| crystal | symmetry | case | method | result | observed |
|---|---|---|---|---|---|
| ordered Mg$_{0.25}$Cd$_{0.75}$S$_{0.5}$Te$_{0.5}$ | Pm | - | DFT (r2SCAN) | mean distance from the Cd site to its 4 nearest neighbours 2.682 Å | - |
| Ti$_4$AuAg | Cmmm | - | hybrid DFT (HSE06) | lowest optical phonon at the zone centre (negative if imaginary) 51.86 cm⁻¹ | - |
| Y$_2$LaCu | P4mm | - | PET-OMat-S (machine-learned potential) | elastic constant C44 24.84 GPa; Poisson's ratio (Hill average) 0.300; longitudinal speed of sound in a polycrystal 3.433 km/s; transverse speed of sound in a polycrystal 1.835 km/s; elastic Debye temperature 200.2 K | - |
| ordered WSe$_{1.25}$S$_{0.25}$Te$_{0.5}$ | P1 | - | r2SCAN+D3(BJ) | hole mass (harmonic mean over directions) 0.925 m_e; highest zone-centre vibration of the computed cell 374.2 cm⁻¹; energy of mixing from W2S3Te and W2Se3Te in the Cm structure 3.299 meV/atom | - |
| ScGaN2 | P2/m | -2.4% biaxial strain in the (100) plane | RS-DDH | theoretical band gap 2.3 eV | - |
| ordered In$_{0.8}$Al$_{0.2}$P$_{0.2}$Sb$_{0.8}$ | R3m | - | hybrid DFT (HSE06) | theoretical band gap 0.0 eV | - |
| cubic HgF$_2$ | - | - | GLLB-SC | theoretical band gap 3.1 eV | - |
| MgSbO2F | P21/m | -1% uniaxial strain along [001] | r2SCAN+rVV10+SOC | theoretical smallest direct gap 4.203 eV | - |
| InZr$_3$ | I4/mmm | - | hybrid DFT (HSE06) | volume 23 Å³ per atom | InZr3 (Pm-3m): volume = 22.18 Å³/atom (diffraction) |
| Pd$_2$AgAu | P2/m | - | DFT (LDA) | density of states within about 0.2 eV of the Fermi level 0.576 states/eV per atom; mean Fermi velocity 4.874 10⁵ m/s; shear modulus (Hill average) 57.90 GPa; Young's modulus (Hill average) 158.1 GPa; Poisson's ratio (Hill average) 0.366; longitudinal speed of sound in a polycrystal 4.388 km/s | - |
| ordered In$_{0.25}$Al$_{0.75}$P$_{0.75}$Sb$_{0.25}$ | P3m1 | - | MS2 | hole mass (harmonic mean over directions) 0.305 m_e | - |
| BaCo2C2 | I4/mmm | - | hybrid DFT (HSE06) | lowest optical phonon at the zone centre (negative if imaginary) 86.04 cm⁻¹ | - |
| LaFeIrSi$_2$ | I-4m2 | - | DFT-PBEsol | formation energy -0.9 eV per atom | - |
| ordered CaMgSn$_{0.5}$Ge$_{0.5}$ | Imma | - | MACE-MPA-0 (machine-learned potential) | shear modulus (Hill average) 26.75 GPa; Young's modulus (Hill average) 66.23 GPa; highest zone-centre vibration of the computed cell 267.3 cm⁻¹; energy of mixing from CaMgSn and CaMgGe in the P4/nmm structure 14.37 meV/atom; Poisson's ratio (Hill average) 0.238; longitudinal speed of sound in a polycrystal 4.745 km/s | - |
| CdZn$_5$S$_3$Se$_3$ | P3m1 | - | DFT-PBEsol | lowest optical phonon at the zone centre (negative if imaginary) 31.29 cm⁻¹ | - |
| BaAg2Si2 | I4/mmm | - | HSE12s+SOC | lowest optical phonon at the zone centre (negative if imaginary) 71.60 cm⁻¹ | - |
| ZnMoO$_4$ | I4$_1$/a | - | RPA@r2SCAN | formation energy -1.8 eV per atom | ZnMoO4 (P-1): formation enthalpy = -1139.7 kJ/mol |
| Bi$_2$O$_2$Se | I4/mmm | - | MACE-MPA-0 (machine-learned potential) | volume 19 Å³ per atom | volume = 18.49 Å³/atom (diffraction) |
| La2ZnGa | Pmm2 | - | DFT-PBEsol | bulk modulus 44 GPa | - |
| ordered Hf$_{0.5}$Ti$_{0.5}$Al$_3$ | P-6m2 | - | optB86b-vdW | density of states within about 0.2 eV of the Fermi level 0.568 states/eV per atom | - |
| NaAlSnTe$_3$Se | P1 | - | DFT-PBEsol | longitudinal speed of sound in a polycrystal 2.323 km/s; transverse speed of sound in a polycrystal 1.206 km/s; elastic Debye temperature 124.1 K | - |
| PdRh$_2$Pt | I-4m2 | - | DFT-PBEsol | phonon-limited resistivity at 300 K 9 μΩ cm | - |
| SrBi$_2$O$_6$ | P-31m | - | DFT (r2SCAN) | theoretical band gap 1.8 eV | optical gap = 2.0 eV (diffuse reflectance) |
| MgZnPbSnS$_4$ | P2/m | +2.4% [010] uniaxial strain, lateral dimensions fixed | CHGNet 0.3.0 (machine-learned potential) | energy relative to the unstrained cell 2.346 meV/atom; uniaxial stress, positive in tension 1.329 GPa | - |